compound  symmetry  case  observed  functional  calculated direct band gap [eV]
Ga6N5P  P-6m2  -  -  DFT (LDA)  0.255
ScYO$_{3}$  R3c  -  -  HSE03  6.005
LiBO2  P21/c  -  optical gap 7.56 eV (vacuum-UV transmission cutoff)  PBE+D3(BJ)  5.705
Ga2Al2SiO8  Cm  +0.75% biaxial strain in the (001) plane  -  DFT (LDA)  3.250
HfZrO$_{3}$S  Pmm2  -  -  PBE0@PBE  3.554
Zn$_{4}$SSe$_{2}$Te  Amm2  -  -  HSE06@PBE  1.675
Ge$_{2}$SiN$_{4}$  R3m  (11$\bar{2}$0) biaxial strain, ε = +4.5%  -  DFT-PBEsol  1.312
Pb$_{2}$CaCl$_{6}$  I4/mmm  -  -  HSE06@PBE  3.825
WO3  Pm-3m  -0.75% biaxial strain in the (001) plane  unstrained WO3 (P21/c): smallest direct gap 3.5 eV (direct optical gap, photoelectrochemical)  HSE06@PBE  3.244
BaAg$_{2}$Se$_{2}$  P$\bar{3}$m1  with the lattice vectors of BaAg$_{2}$S$_{2}$  -  AM05  0.783
P-AuBr  -  uniaxial strain ∥ [100]: -4.5%  -  GW (G₀W₀@PBE)  2.454
InGaZnO$_{4}$  R3m  +2.4% biaxial strain in (0001), no Poisson relaxation  unstrained InGaZnO4 (R-3m): band gap 3.27 eV (powder, optical gap)  hybrid DFT (HSE06)  2.597
In$_{6}$GaAlN$_{8}$  Pm  P = 12 GPa  -  HSE06@PBE  1.200
MgCaAl4O8  F-43m  -  -  PBE0@PBE  7.226
In$_{2}$GaAlN$_{4}$  Cm  uniaxial strain ∥ [100]: +2.25%  -  HSE06@PBE  1.649
Ga$_{3}$Al$_{2}$As$_{4}$P  R3m  -  -  DFT-PBE  0.727